DFT-HSE06 gives ordered Mg₀.₅Cd₀.₅GeP₂ [I4̄] a computed band gap of 2.14 eV.
a search for surface states (r2SCAN) gives Cd₇P₁₀ [Fdd2] a computed reach of empty surface states into the gap of 0.04 eV, a computed reach of filled surface states into the gap of 0.00 eV and a computed part of the gap that surface states fill of 0.04 eV.
DFT-r2SCAN predicts that Ca₃In₂As₄ [Pnnm] has a net moment of 0.00 μB per atom.
When Cd2ZnSe3 (alloy, P63mc) is measured, the band gap is 1.99 eV (295 K, photoluminescence). DFT-HSE06 predicts that Cd2ZnSe3 [Cc] has a computed band gap of 1.75 eV.
DFT-r2SCAN predicts that a (001)-oriented K₂CuVSe₄ surface [Fddd] has a surface energy of 0.13 J/m².
r2SCAN+rVV10 predicts that Cu2Sn [P4/nmm] has an energy of formation of 0.02 eV per atom.
DFT-PBEsol predicts that the (11-23) surface of Nb2Co3Ge [P63/mmc] (no spin) has a surface energy of 2.73 J/m².
DFT-r2SCAN predicts that a (101)-oriented Ni₃B surface [Pnma] (spin polarization neglected) has a surface energy of 2.47 J/m².